crystal & symmetry & system & method & remark & result & lab value \\
\hline
Fe2GaN3 & Imm2 & +2.4% biaxial strain in the (100) plane, other dimensions held & r2SCAN & - & density of states N(E) averaged over approximately E$_F$ ± 0.2 eV 0.506 states/eV per atom & - \\
MgSnF$_4$ & Pmn2$_1$ & - & LDA & doubtful: it includes the strain energy of another functional's geometry & formation energy -2.93 eV/atom & - \\
PbMgSeTe & P3m1 & - & LDA & - & hole eff. mass (directional harmonic avg.) 0.431 m₀ & - \\
Fe$_4$P & Pm$\bar{3}$m & - & LDA & doubtful & density of states N(E) averaged over approximately E$_F$ ± 0.2 eV 0.912 states/eV per atom; spin polarization around the Fermi energy -57.31 %; elastic constant C$_{11}$ 426.8 GPa & - \\
ZrVW & Imma & +2.4% biaxial strain in the (010) plane & rSCAN & - & density of states N(E) averaged over approximately E$_F$ ± 0.2 eV 1.240 states/eV per atom & - \\
La4MnOS6 & P63mc & - & r2SCAN & not the ground state & atomic volume 22.4 Å³/atom & volume 22.12 Å³/atom (diffraction) \\
ordered AlP$_{0.5}$Sb$_{0.5}$ & R3m & - & r2SCAN & - & calculated minimum direct energy gap 0.886 eV & - \\
3C-aluminum nitride & - & (110)-plane biaxial strain: +1.6%, cell clamped out of plane & PBE & - & static relative permittivity 8.9 & AlN (F-43m): static permittivity 8.07 (film, from the ellipsometric dielectric function) \\
wurtzite cadmium telluride & P6$_3$mc & [1$\bar{1}$00] axis strained uniaxially by -1% & PBE0@PBE & - & calculated minimum direct energy gap 2.213 eV & CdTe (P63mc): band gap 1.47 eV (film, UV-Vis absorption) \\
CuAsH$_4$ & Cmmm & - & LDA & - & DOS(E$_F$) 0.168 states/eV per atom & - \\
KBaI$_3$ & Pnma & - & WC & without LO-TO splitting & highest Γ-point phonon frequency 127 cm^-1 & - \\
cubic perovskite calcium hafnate & Pm$\bar{3}$m & at 8 GPa & r2SCAN & - & m$_e$* 0.50 m₀ & - \\
MgPbSe$_2$ & R$\bar{3}$m & - & PBEsol & - & lowest ω$_{opt}$(Γ) (< 0 if imaginary) 66.83 cm^-1 & - \\
W2Mo2SeTe7 & P3m1 & - & SevenNet-l3i5 (machine-learned potential) & doubtful: it includes the strain energy of another functional's geometry & formation energy -0.25 eV/atom & - \\
tin & Fm$\bar{3}$m & - & PBEsol & doubtful: the k-mesh, or the interpolation on it, may be too coarse & structural energy difference relative to the I4/mmm form 18.02 meV atom⁻¹ & - \\
HfPtSe4 & C2/m & -1% biaxial strain in the (100) plane & vdW-DF-C09 & - & calculated energy band gap 0.00 eV & - \\